SCAN gives KTlCa2Br6 [No. 146] (remark: doubtful: it includes the strain energy of another functional's geometry) a formation energy from the elements of -2.08 eV atom⁻¹. MACE-MPA-0 (machine-learned potential) gives Ti2NbVO8 [No. 10] (+1% (001) biaxial strain) an atomic volume of 11.4 Å³/atom. PET-MAD-S 1.6+D3(BJ) (machine-learned potential) predicts that CsRbCu2SSe [Amm2] has a formation energy from the elements of -0.85 eV atom⁻¹. GLLB-SC predicts that a sheet of WMoO6 has a CBM effective mass of 0.65 m0. MACE-MPA-0 (machine-learned potential) predicts that Ru2CoNi4 [No. 44] (remark: without LO-TO splitting) has a top zone-centre optical mode of 219 cm⁻¹. r2SCAN+rVV10 predicts that Pb2SSe [R3m] has an atomic volume of 28.4 Å³/atom. WC predicts that PbVS3 [Cmc21] has a total magnetic moment per atom of 0.18 μB/atom. LAK predicts that MgHgGe2P4 [I-4] (+2.4% uniaxial strain along [001], other dimensions held) has a median energy of optical transitions of 4.322 eV. MACE-MPA-0 (machine-learned potential) gives NaPdAu3C6N6 [No. 149] (under 4 GPa) an atomic volume of 15.3 Å³/atom. r²SCAN predicts that Ba2Bi2O7 [No. 12] (-3.6% (010) biaxial strain) has a CBM effective mass of 0.63 m0. HSE06 gives NbWRu2Rh2 [No. 44] a formation energy from the elements of 0.10 eV atom⁻¹. SevenNet-l3i5 (machine-learned potential) gives La2Zr2Se7 [No. 227] a G_H of 22.04 GPa, a Young's modulus (Voigt–Reuss–Hill average) of 59.58 GPa, a second-order elastic constant C11 of 99.28 GPa, a second-order elastic constant C12 of 50.74 GPa, a second-order elastic constant C44 of 20.67 GPa and a Poisson's ratio (Voigt–Reuss–Hill average) of 0.352. r2SCAN+D4 predicts that C4H5N3O5 [P-1] (-1.2% biaxial strain in the (001) plane) (remark: doubtful) has a CBM effective mass of 4.68 m0. optB88-vdW predicts that La2ZnIrO6 [P21/c] (at 7.5 GPa) has an average DOS within approximately ±0.4 eV of the Fermi level of 0.529 states/eV per atom, a spin polarization near the Fermi level of -26.40 % and a maximum local spin moment of 0.486 μ_B. Experiment gives La2ZnIrO6 (monoclinic double perovskite, P21/c) at ambient pressure an ordered moment of 0.87 μB (for Ir, 1.8 K, neutron powder diffraction). HSE06+D3 predicts that I2Br [No. 5] (-0.5% uniaxial deformation along [100]) (remark: doubtful: it relaxed to a cell whose proportions differ from the given one's by over 8%) has a theoretical band-gap energy of 2.26 eV. PET-OMAD-S (machine-learned potential) gives BaAu2Si [No. 194] (remark: without LO-TO splitting) a top zone-centre optical mode of 219 cm⁻¹. PET-MAD-S 1.6 (machine-learned potential) predicts that Cu3Sn [No. 139] has an atomic volume of 14.1 Å³/atom. In the lab, Cu3Sn (Cmcm) shows a volume of 14.29 Å³/atom (293 K, diffraction). PBEsol predicts that L21 MgNi2Sb has a second-order elastic constant C44 of 74.45 GPa, a Poisson's ratio (Voigt–Reuss–Hill average) of 0.337, a longitudinal wave speed c_L in a polycrystal of 4.967 km s⁻¹, a transverse sound velocity v_t of the polycrystalline aggregate of 2.463 km s⁻¹ and a θ_D^el of 340.0 K. rVV10 predicts that C4H20B4Cl2N2O6 [No. 2] (under 3 GPa) has a theoretical band-gap energy of 3.67 eV. PBEsol gives Nb2Si3C5 [No. 119] an average DOS within approximately ±0.2 eV of the Fermi level of 0.260 states/eV per atom. PET-OMat-S+D3(BJ) (machine-learned potential) predicts that ordered Mg0.5Cd0.25Zn0.25Te [No. 5] has a G_H of 13.70 GPa, a Young's modulus (Voigt–Reuss–Hill average) of 36.91 GPa, a Γ-point frequency of the computational cell's topmost phonon branch of 281.6 cm⁻¹, a configurational energy (P-4m2 ordering taken as zero) of -2.933 meV atom⁻¹, a Poisson's ratio (Voigt–Reuss–Hill average) of 0.347 and a longitudinal wave speed c_L in a polycrystal of 3.508 km s⁻¹. optB86b-vdW gives Ba2TaSnO6 [P4/mmm] (remark: doubtful: it includes the strain energy of another functional's geometry) a formation energy from the elements of -2.84 eV atom⁻¹. MACE-MPA-0+D3(BJ) (machine-learned potential) gives ordered GaAs0.4Sb0.6 [No. 119] (under uniaxial strain of +2.4% in the [110] direction, other dimensions fixed) an energy difference ΔE with respect to the unstrained lattice of 3.559 meV atom⁻¹ and a σ_uniaxial (tensile > 0) of 1.796 GPa. DD-r2SCANH predicts that C6H7N3OS [P21/c] (at 3 GPa) has a theoretical band-gap energy of 4.18 eV.